| compound | space group | system | functional | remark | result | lab value |
|---|---|---|---|---|---|---|
| monoclinic Cr3Te4 | C2/m | - | PBEsol | - | density of states N(E) averaged over approximately E_F ± 0.2 eV 0.445 states/eV per atom; spin polarization around the Fermi energy 32.17 %; largest on-site spin moment 3.180 μB | ordered moment 2.68 μB (monoclinic, single crystal, for Cr, 3 K, field-dependent magnetization M(H)) |
| rhombohedral MnIr2Zn | R-3m | - | PBEsol | - | net spin moment 0.00 μ_B/atom | - |
| tetragonal Ti2VAu | P4/mmm | - | HSE06 | - | compression modulus 158 GPa | - |
| trigonal ordered Mg0.5Cd0.5S | P3m1 | +2% biaxial strain in the (10-10) plane | HSE06 | - | atomic volume 24.6 Å^3/atom | - |
| RbCrTeO6 | P312 | - | vdW-DF2 | - | atomic volume 16.7 Å^3/atom | - |
| CaLa2Zn6 | P6/mmm | - | r2SCAN | - | density of states N(E) averaged over approximately E_F ± 0.2 eV 0.689 states/eV per atom | - |
| orthorhombic LaTiO3 | Pnma | +2.25% shear strain between [010] and [001] | r2SCAN | - | density of states N(E) averaged over approximately E_F ± 0.4 eV 0.479 states/eV per atom; strain energy E_s 1.452 meV atom⁻¹; stress in shear 1.683 GPa | - |
| monoclinic Y2ScAlO6 | C2/m | - | r2SCAN | - | directional harmonic mean hole mass ⟨1/m_h*⟩⁻¹ 1.084 mₑ | - |
| rhombohedral Ge5Se6 | R-3m | - | rev-vdW-DF2 | - | ΔH_f -0.23 eV/atom | - |
| orthorhombic In4AlP2Sb3 | Imm2 | on the lattice of In4AlAs2Sb3 | r2SCAN | - | average nearest-neighbor distance ⟨d_NN⟩ 2.698 Å; avg. NN distance at the P site (4 neighbors) 2.615 Å | - |
| trigonal TaHf7N4 | P3m1 | +1.6% biaxial strain in the (0001) plane, other dimensions held | r2SCAN+rVV10+SOC | - | density of states N(E) averaged over approximately E_F ± 0.4 eV 0.519 states/eV per atom | - |
| orthorhombic ordered Si0.5Ge0.4Sn0.1 | Imm2 | +1.2% uniaxial strain along [001] | PBEsol | - | atomic volume 22.5 Å^3/atom | - |
| monoclinic ordered CaAl1.5Ga2.5 | Pm | - | LDA | doubtful: it includes the strain energy of another functional's geometry | energy relative to the C222 ordering 31.97 meV atom⁻¹ | - |
| monoclinic MnPtPdNi | P2/m | - | MACE-MPA-0 (machine-learned potential) | - | ΔH_f -0.15 eV/atom | - |
| orthorhombic PbSi2Ge3 | C222 | - | LAK | doubtful: it includes the strain energy of another functional's geometry | energy relative to the C2221 ordering 20.27 meV atom⁻¹ | - |
| γ-CsPbI3 | - | +0.75% biaxial strain in the (001) plane | PBEsol | - | strain energy E_s 0.132 meV atom⁻¹; average in-plane normal stress (+ tensile, − compressive) 0.175 GPa | - |